First-principles data

LiNaO (P4/nmm) was studied in DFT (PBEsol), where its E_f equals -1.5 eV atom⁻¹.

Within PET-OMat-S (machine-learned potential), hexagonal BaVSe3 (P6_3/mmc) ((0001) in-plane biaxial strain of +1%) is found to have a mean atomic volume of 26 Å³/atom. Experiment gives unstrained BaVSe3 (P63/mmc) a volume of 24.87 Å³/atom (diffraction).

CoNi2Cu3Sn2 (Pm) was studied in DFT (PBE), where its density of electronic states g(E) within roughly 0.2 eV on either side of the Fermi level equals 0.598 states/eV per atom.

Within DFT (LDA), ordered Sn0.5Ge0.5Se2 (P2/m) (uniaxially strained by -1% along [001]) (remark: doubtful) is found to have a density of electronic states g(E) within roughly 0.2 eV on either side of the Fermi level of 0.154 states/eV per atom.

Within DFT (r2SCAN), anatase titanium dioxide (I4_1/amd) is found to have a harmonic mean of the directional hole effective masses of 1.470 m_0. In the lab, it shows a hole mass of 0.8 m_e (anatase, 298 K).

Within vdW-DF-cx, hexagonal dinickel silicide (pressurized to 6 GPa) is found to have a calculated E_g of 0.0 eV. When Ni2Si (Pnma) at ambient pressure is measured, the band gap is 0 eV (metallic, no gap).

Within DFT (PBE), Ge7Si3 (R3m) (-0.8% biaxial strain in the (10-10) plane) is found to have a strain perpendicular to the (10-10) plane of 0.376 %.

Within revPBE, FeTi2CSn (P4/mmm) (remark: not the ground state) is found to have a magnetization M of 0.4 μB/atom.

W5HfCN5 (P3m1) was studied in PET-OMAD-S (machine-learned potential), where its mean atomic volume equals 11 Å³/atom.

Within DFT (PBEsol), B1 zirconium carbide (remark: without LO-TO splitting) is found to have a top zone-centre optical mode of 442 cm⁻¹. Measurements on ZrC (Fm-3m) find a zone-centre TO phonon of 13 THz (zone-centre optical mode, TO and LO not distinguished).

YNi4As2 (P42/mnm) was studied in DFT (PBE), where its magnetization M equals 0.0 μB/atom.

Within DFT (LDA), Ga2Al2N3As (Cm) ((010) in-plane biaxial strain of +1%) is found to have a mean atomic volume of 13 Å³/atom.

HfGa2 (P6/mmm) was studied in DFT (PBE), where its theoretical density equals 10.07 g cm⁻³.

Within DFT (r2SCAN), LaTiAl2O6 (Imm2) is found to have a mean atomic volume of 10 Å³/atom.

LiSr3IrO6 (R-3c) was studied in CHGNet 0.3.0 (machine-learned potential), where its mean atomic volume equals 14 Å³/atom.

An isolated sheet of ordered SnTe0.5S0.5Se was studied in DFT (r2SCAN) (remark: doubtful), where its work function Φ equals 5.3 eV.

Within rev-vdW-DF2, HfSSe (P3m1) ((0001) in-plane biaxial strain of -2.4%) is found to have a softest optical mode frequency at q = 0 (negative if unstable) of 105.0 cm⁻¹.

La3YO6 (Pm) ((001) in-plane biaxial strain of -1.5%) was studied in DFT (r2SCAN), where its mean atomic volume equals 16 Å³/atom.

Within DFT (LDA), manganese selenide (P6_3/mmc) (uniaxially strained by +0.5% along [0001]) is found to have a magnetization M of 0.0 μB/atom.

TiGaCl6 (R3) was studied in rVV10, where its polycrystalline shear modulus in the Voigt-Reuss-Hill approximation equals 10.49 GPa, its VRH Young's modulus equals 26.90 GPa, its elastic stiffness coefficient c11 equals 51.92 GPa, its elastic stiffness coefficient c12 equals 22.81 GPa, its elastic stiffness coefficient c13 equals 5.61 GPa and its elastic stiffness coefficient c33 equals 28.44 GPa.

GeSb2Te4 (R3m) was studied in hybrid DFT (HSE06), where its calculated smallest direct gap equals 0.469 eV.

Hf2W2C3 (R-3m) (uniaxially strained by +1% along [0001]) was studied in DFT (PBE), where its density of electronic states g(E) within roughly 0.2 eV on either side of the Fermi level equals 0.484 states/eV per atom, its E_strained − E_unstrained equals 1.230 meV per atom and its uniaxial normal stress (compression negative) equals 3.058 GPa.

ordered Sn0.0625Ge0.0625Si0.875 (P-42m) was studied in PET-OMat-S (machine-learned potential), where its E_f equals 0.0 eV atom⁻¹.

MgCuP (Pnma) (+4.5% shear, axes [100] and [001]) was studied in DFT (r2SCAN), where its calculated smallest direct gap equals 1.071 eV.

cubic perovskite SrTaO3 (Pm-3m) was studied in optB88-vdW, where its Poisson's ratio ν_H in the Hill approximation equals 0.296, its v_L (polycrystal) equals 6.253 km s⁻¹, its aggregate shear-wave velocity V_S equals 3.367 km s⁻¹ and its Debye temperature from elastic constants equals 472.5 K.

Within DFT (PBE), zinc-blende AlP (F-43m) is found to have an a-axis length of 5.506 angstrom, a theoretical density of 2.307 g cm⁻³, an average distance from each atom to its closest neighbor of 2.384 angstrom, a shortest Al–neighbor distance in the first coordination shell of 2.384 angstrom and a longest Al–X distance (X = first-shell neighbor) of 2.384 angstrom. When it is measured, a = 5.451 Å (cubic) and the density is 2.4 g/cm³ (cubic, 300 K).

Within optB88-vdW, Pt4Ni2Ge3 (Amm2) (remark: doubtful: it includes the strain energy of another functional's geometry) is found to have an E_f of -0.2 eV atom⁻¹.

antimony sulfobromide (Pnma) ((001) in-plane biaxial strain of +0.75%) was studied in PET-OMAD-S+D3(BJ) (machine-learned potential), where its E_strained − E_unstrained equals 0.456 meV per atom and its avg. in-plane stress (+ = tension) equals 0.399 GPa.

Within rev-vdW-DF2, 1T-PtSe2 (P-3m1) (-2% uniaxial strain along [0001]) is found to have a density of electronic states g(E) within roughly 0.2 eV on either side of the Fermi level of 0.226 states/eV per atom, an average v_F of 4.279 10⁵ m/s, an E_strained − E_unstrained of 0.900 meV per atom and a uniaxial normal stress (compression negative) of -0.689 GPa.

Ba2LaNi3O7 (Pmmm) was studied in DFT (PBE), where its mean atomic volume equals 14 Å³/atom.

SnSiGeAs4 (P2) ((001) in-plane biaxial strain of -1%) was studied in DFT (LDA), where its calculated E_g equals 0.0 eV.

AgInOS (P3m1) was studied in DFT (PBEsol), where its density of electronic states g(E) within roughly 0.2 eV on either side of the Fermi level equals 0.398 states/eV per atom and its average v_F equals 2.974 10⁵ m/s.